DFT results

DFT (PBE) gives Ce2LuCo6 (space group P-3m1) (no spin) a V/N of 15 Å³ per atom.

DFT (PBE) gives Ni2KAs4 (space group I4/mmm) a V/N of 21 Å³ per atom.

r2SCAN meta-GGA gives IrMgLi4O6 (space group C2) a V/N of 9 Å³ per atom.

DFT (PBEsol) gives RhCo (space group P4/nmm) a V/N of 12 Å³ per atom.

r2SCAN meta-GGA predicts that Rh4Li3O8 (space group R-3m) has a V/N of 10 Å³ per atom.

DFT (PBE) gives Co2Sc3Ge3 (space group Cmcm) a V/N of 17 Å³ per atom. Experimentally, Co2Sc3Ge3 (Cmcm) has a volume of 16.76 Å³/atom (diffraction).

r2SCAN meta-GGA gives β-Mg3As2 (space group P-3m1) a V/N of 21 Å³ per atom. In experiments on Mg3As2 (Pn-3m), the volume is 22.70 Å³/atom (diffraction).

DFT (PBE) gives UTi2O6 (space group C2/m) a V/N of 13 Å³ per atom. In the lab, it shows a volume of 12.45 Å³/atom (diffraction).

r2SCAN meta-GGA gives MoLiO3 (space group P-1) a V/N of 11 Å³ per atom.

DFT (PBE) gives MoCs2F6 (space group P-3m1) a V/N of 20 Å³ per atom.

r2SCAN meta-GGA gives CoAsTe (space group Pbca) a V/N of 18 Å³ per atom.

r2SCAN meta-GGA predicts that SnK2F6 (space group P-3m1) has a V/N of 15 Å³ per atom.